{"compound": "tetragonal WSi2", "space_group": "I4/mmm", "system": "-2.4% uniaxial strain along [001]", "method": "DFT-PBE", "computed band gap [eV]": 0.00, "lab value": "WSi2 (hexagonal, P6222): band gap = 0.4 eV (film, resistivity vs temperature)"}
{"compound": "barium dititanate", "space_group": "C2/m", "system": "under biaxial strain of +3% in the (001) plane", "method": "HSE03", "computed band gap [eV]": 2.78, "lab value": "BaTi2O5 (C2): optical gap = 3.4 eV (roughly, at an unstated temperature, from the optical absorption edge, on a single crystal)"}
{"compound": "AlN2Sc", "space_group": "P4/mmm", "system": "+1.6% biaxial strain parallel to (100), zero out-of-plane strain", "method": "DFT-PBEsol", "computed band gap [eV]": 0.60}
{"compound": "Cd3Mg3S5Se", "space_group": "P3m1", "method": "HSE06@PBE", "computed band gap [eV]": 2.53}
{"compound": "sodium yttrium fluoride", "space_group": "R-3m", "system": "ε_[0001] = +1.5%, uniaxial", "method": "DFT-HSE06", "computed band gap [eV]": 8.81}
{"compound": "yttrium zirconate", "space_group": "Fd-3m", "method": "PBE0@PBE", "computed band gap [eV]": 5.36}
{"compound": "tin dioxide", "space_group": "P-3m1", "method": "PBE+D3(BJ)", "remark": "doubtful", "computed band gap [eV]": 1.94, "lab value": "SnO2 (rutile, P42/mnm): band gap = 3.8 eV (powder, UV-vis-NIR diffuse reflectance)"}
{"compound": "C3GeW4", "space_group": "P-43m", "method": "DFT-PBE", "computed band gap [eV]": 0.00}
{"compound": "Cd2MgTe4Zn", "space_group": "C2", "method": "HSE06@PBE", "computed band gap [eV]": 1.82}
{"compound": "AlB3N4", "space_group": "Pmm2", "method": "vdW-DF", "computed band gap [eV]": 2.51}
{"compound": "Ag2BaMgP2O8", "space_group": "P-3m1", "method": "DFT-PBEsol", "computed band gap [eV]": 2.10}
{"compound": "CaNb2O6Pb", "space_group": "Amm2", "system": "ε_[100] = -1.5%, uniaxial", "method": "DFT-PBEsol", "computed band gap [eV]": 0.00}
{"compound": "YFeSi", "space_group": "P4/nmm", "method": "DFT-PBEsol", "computed band gap [eV]": 0.00}
{"compound": "CoPd2NiGe4", "space_group": "Pm", "method": "DFT-PBEsol", "computed band gap [eV]": 0.00}
{"compound": "NaAuTe", "space_group": "P63/mmc", "system": "+1% uniaxial strain along [0001]", "method": "vdW-DF", "computed band gap [eV]": 0.00}
{"compound": "NiSi2Zr", "space_group": "Pmn21", "system": "under biaxial strain of +0.8% in the (001) plane", "method": "DFT-PBE", "computed band gap [eV]": 0.00}
{"compound": "Cd3S5TeZn3", "space_group": "P3m1", "method": "DFT (LDA)", "remark": "doubtful: the gap is so narrow that the bands may be crossed or inverted", "computed band gap [eV]": 0.06}
{"compound": "sinoite (disilicon dinitride oxide)", "system": "under biaxial strain of -2% in the (010) plane", "method": "DFT-HSE06", "computed band gap [eV]": 6.94}
{"compound": "PbSc2B2Se7", "space_group": "R32", "method": "DFT-r2SCAN", "computed band gap [eV]": 2.18}
{"compound": "K3BaSe2Br", "space_group": "P4/mmm", "method": "GW (G0W0@PBE)", "computed band gap [eV]": 2.12}
{"compound": "Co6Zn2BN", "space_group": "P4/mmm", "method": "DFT-HSE06", "computed band gap [eV]": 0.00}
{"compound": "ilmenite-type magnesium metastannate", "method": "HSE03", "computed band gap [eV]": 4.37, "lab value": "MgSnO3 (phase not stated): optical gap = 3.38 eV (film, direct allowed, spray-deposited from 1:1 Mg:Sn solution, annealed at 500 C, Tauc plot)"}
{"compound": "Al4As2PSb", "space_group": "Pm", "system": "ε_[001] = +1.5%, uniaxial", "method": "HSE06@PBE", "computed band gap [eV]": 1.15}
{"compound": "SrCuO2", "space_group": "Cmcm", "method": "DFT-r2SCAN", "computed band gap [eV]": 0.00, "lab value": "optical gap = 1.42 eV (roughly, for light polarised along the Cu–O chains, at 300 K, by optical absorption and photoreflectance, on a single crystal)"}
{"compound": "1T-SnSe2", "space_group": "P-3m1", "method": "rev-vdW-DF2", "computed band gap [eV]": 0.30, "lab value": "band gap = 1.05 eV (approximate value)"}
{"compound": "GaLuSb", "space_group": "Imma", "method": "DFT-PBE", "computed band gap [eV]": 0.00}
{"compound": "tungsten disulfide", "space_group": "P63/mmc", "system": "+2% biaxial strain parallel to (0001), zero out-of-plane strain", "method": "DFT-PBEsol", "computed band gap [eV]": 0.83, "lab value": "WS2 (P63/mmc): band gap = 1.3 eV (single crystal, p-type)"}
{"compound": "Ir2NbO8Ru", "space_group": "Cmm2", "system": "uniaxially strained by +1.6% along [001], zero transverse strain", "method": "DFT-PBE", "computed band gap [eV]": 0.00}
{"compound": "As2SiTeO8", "space_group": "Pm", "method": "HSE06@PBE", "computed band gap [eV]": 2.74}
{"compound": "AuS2Tl", "space_group": "P63/mmc", "method": "DFT-HSE06", "computed band gap [eV]": 0.00}
{"compound": "rhodium germanide", "space_group": "Pm-3m", "system": "strained +6.75% in shear between [110] and [001]", "method": "PW91", "computed band gap [eV]": 0.00, "lab value": "unstrained RhGe (P213): band gap = 0 eV (a metal, no gap)"}
{"compound": "SeTeZr", "system": "2D form", "method": "DFT-r2SCAN", "computed band gap [eV]": 0.75}